Computed values

Calculations on titanium ditelluride in P63mc with rMS-RPBEl yield a near-Fermi-level density of states (DOS, window half-width ≈ 0.2 eV) of 0.452 states/eV per atom.

With r²SCAN+D3(BJ)-ATM, we obtain for InGaS3 (indium gallium sulfide) in Cmc21 (ε_[100] = -2%, uniaxial) a mean atomic volume of 22.2 Å^3/atom.

With WC, we obtain for Hf2Ge in I4/mcm (+4.5% uniaxial strain along [100], other dimensions held) (remark: doubtful) a near-Fermi-level density of states (DOS, window half-width ≈ 0.2 eV) of 0.376 states/eV per atom.

With LDA, we obtain for BaS2 in Immm a mean atomic volume of 28.3 Å^3/atom. As measured, BaS2 (C2/c) has a volume of 29.04 Å³/atom (diffraction).

Calculations on KBrF2 in R-3m with AM05 yield a formation energy of -1.78 eV per atom.

With r2SCAN, we obtain for YHfGe in P4/nmm a near-Fermi-level density of states (DOS, window half-width ≈ 0.2 eV) of 0.657 states/eV per atom.

With PBEsol, we obtain for NaVCl6 (sodium vanadium chloride) in R-3 (remark: doubtful) a hole eff. mass (directional harmonic avg.) of 2.157 mₑ.

With GAM, we obtain for MgBa2SeO6 in Fm-3m (remark: without LO-TO splitting) a highest phonon wavenumber at q = 0 (without LO–TO splitting) of 628 cm⁻¹.